First-principles data

Ta4VFe5 [P4/mmm] / optB86b-vdW / computed E_g 0.00 eV
SrSiF₆ [R3̄] / sX-LDA / strong optical absorption onset E_onset at 10 μm⁻¹ 11.11 eV / R(589 nm) 2.391 % / index of refraction n for 589 nm light 1.366 / k at 589 nm 0.000 / index of refraction n for 193 nm light 1.408 / k at 193 nm 0.000
Mg₄Ce₂PtCu [Amm2], strained +3.38% in shear between [100] and [010] / DFT-PBEsol / N(E) within ~0.2 eV of E_F 2.606 states/eV per atom / spin polarization near the Fermi level 70.72 % / maximum atom-resolved spin moment 0.740 μB / elastic strain energy 4.324 meV/atom / τ 1.890 GPa
C₆H₆BrN [P2₁/m] / r²SCAN+D3(BJ) / formation enthalpy -0.09 eV per atom
Sn5SeTe4 [R-3m] / MACE-MPA-0 (machine-learned potential) / elastic tensor component C44 33.47 GPa / Hill-averaged Poisson ratio 0.276 / polycrystalline longitudinal sound velocity 3.273 km s⁻¹ / transverse acoustic velocity v_T in polycrystalline form 1.822 km s⁻¹ / θ_D from elastic constants 191.0 K
Sr₂Pt₃AuGa₄ [P4̄m2], +1% (001) biaxial strain / DFT-PBEsol / V/N 20.1 A^3/atom
Mo4GaTe4Se4 [F-43m], -0.75% biaxial strain in the (001) plane / DFT-PBEsol / volumetric mass density 7.213 g/cc / mean nearest-neighbor separation 2.497 Å / smallest first-neighbour distance of tellurium 2.533 Å / maximum distance from Te to its first-shell neighbors 2.533 Å / strain along the (001) plane normal 0.752 %
Ta₅Nb [P3̄m1] / DFT-r2SCAN / V/N 18.1 A^3/atom
KAlSe₂ [I4̄2d], at 8 gigapascals / GLLB-SC / computed smallest direct gap 4.896 eV
Y₄In₂O [P2₁/m] / DFT-r2SCAN / a 6.362 Å / b-axis length 6.859 Å / lattice constant c 9.061 Å / volumetric mass density 5.393 g/cc / mean nearest-neighbor separation 2.474 Å / conventional unit cell angle β 110.5 °
wurtzite ZnTe, -2.4% (101̄0) biaxial strain / DFT (LDA) / harmonic average of the effective mass of holes over crystal directions 0.204 m₀ [lab value: unstrained ZnTe (phase not stated): hole mass 0.6 m_e (300 K, zincblende and wurtzite not distinguished)]
MgCd₂Y₃Au₂Ag [Amm2], Amm2 ordered phase, 67% dissimilar pairs / r²SCAN+rVV10 / V/N 22.3 A^3/atom
HfRhIn5 [P4/mmm] / DFT (LDA) / V/N 20.4 A^3/atom
Zn3CdSe4 [Cm] / PET-OMat-S (machine-learned potential) / V/N 25.1 A^3/atom
ordered In₀.₆Ga₀.₄P₀.₄As₀.₆ [R3m] / DFT-r2SCAN (remark: doubtful: the gap is so narrow that the bands may be inverted) / harmonic average of the effective mass of holes over crystal directions 0.082 m₀
Cd2Zn2SSe3 [P3m1] / DFT-PBEsol / bulk modulus B_0 60 GPa
rock salt CdS [Fm3̄m], (111) biaxial strain, ε_∥ = +3.6%, ε_⊥ = 0 / SCAN+rVV10 / elastic strain energy 29.35 meV/atom / average in-plane normal stress (+ tensile, − compressive) 6.202 GPa
LaScSb [I4/mmm] / DFT-PBEsol / computed E_g 0.00 eV
Si₂H₂Cl₄ [P2₁/c], [001] axis strained uniaxially by +0.5% / DFT (LDA) / computed smallest direct gap 4.310 eV
Ba2IrZnS6 [Fm-3m] / MACE-MPA-0 (machine-learned potential) / V/N 23.0 A^3/atom
ScAu6Zn [C2/m], C2/m order / HSE12s / computed E_g 0.00 eV
Bi₂S₃ [P31c], -0.8% (0001) biaxial strain / DFT-HSE06 / V/N 26.4 A^3/atom [lab value: unstrained Bi2S3 (Pnma): volume 24.91 Å³/atom (diffraction)]
C₂₀H₁₀I₈O₄ [P1̄] / rVV10 / bulk modulus B_0 15 GPa
MnCu₃Te₂Se₂ [Cmm2] / DFT-PBEsol / N(E) within ~0.2 eV of E_F 0.410 states/eV per atom / spin polarization near the Fermi level 83.03 % / G_H 16.04 GPa / polycrystalline Young's modulus (Hill) 41.16 GPa / maximum atom-resolved spin moment 2.541 μB / Hill-averaged Poisson ratio 0.283